Computed values

Crystal  Symmetry  Case  Method  Remark  Volume per atom [Å³ per atom]  experimental value
Mg4RhAu  P4/mmm  -  r2SCAN meta-GGA  -  17.7  -
HfZn  P4/nmm  -  SOGGA  -  17.5  -
Pd3Cd  Pmm2  -  GGA-PBEsol  -  15.5  -
AlWCN  P3m1  -  r2SCAN meta-GGA  -  11.8  -
RePd2PtO6  Cmmm  -  vdW-DF2  -  12.6  -
Rb2KTlCl4  P2/m  -  r2SCAN meta-GGA  -  34.2  -
Rb2TlAsO4  Imm2  -  r²SCAN+D3(BJ)-ATM  -  19.9  -
Ga3P2As  I-4m2  -2% biaxial strain in the (001) plane  HSE06 hybrid DFT  -  20.6  -
Nb4VMo  P-3m1  -  GGA-PBEsol  -  16.4  -
ZnSiO3  Amm2  -  GGA-PBEsol  -  13.0  ZnSiO3 (C2/c): volume = 11.05 Å³/atom (diffraction)
α-GeTe  -  +2% uniaxial strain along [11-20]  WC  -  26.4  unstrained GeTe (Fm-3m): volume = 26.81 Å³/atom (diffraction)
TiNbO4  I-4m2  -  GGA-PBEsol  -  12.1  -
A15 V3Sb  -  -  GGA-PBEsol  -  14.4  volume = 15.07 Å³/atom (diffraction)
Au3Mn2  I4/mmm  -  GGA-PBEsol  not the ground state  15.9  -
Nb3MoCN2  Immm  -  vdW-DF2  -  12.6  -
wurtzite CdS  P63mc  -1% uniaxial strain along [0001]  r2SCAN meta-GGA  -  25.3  unstrained CdS (P63mc): volume = 25.12 Å³/atom (diffraction)
Ag2Ga2S3Te  P3m1  at 1 GPa  optB88-vdW  -  23.7  -
AuGeP  R3m  -  B1WC  -  21.1  -
InAlB2N4  Pm  -1.5% uniaxial strain along [001]  r2SCAN meta-GGA  -  9.0  -
In5N2PSbAs  Cm  -  GGA-PBEsol  -  22.6  -
WZnAl2  I-4m2  at 10 GPa  HISS  -  13.7  -
NaLuSe2  R-3m  -  mBEEF  -  24.3  -
Ag4C2S5O  P1  -  HSEsol  -  20.1  -
CsMgAgS2  Cmme  -  AM05  -  27.3  -